- barium triselenide (BaSe3) (Pc): HSE06 calculated largest gap near E_F 1.474 eV, calculated electronic gap between occupied and empty levels 1.474 eV [measured: BaSe3 (P-421m): band gap = 1.6 eV (powder, optical absorption edge)]
- thortveitite-type In2Ge2O7 (C2/m), B substituting for Ge, 1 in 6: SevenNet-0 (machine-learned potential) substitution energy 0.39 eV
- Pb2SnSSe2 (Imm2), (100) surface plane, 8.5 Å slab: r2SCAN surface energy σ 0.23 J m⁻²
- TaWMo2 (Immm), (010) surface plane, 9.0 Å slab: HSE06 E_vac − E_F 4.69 eV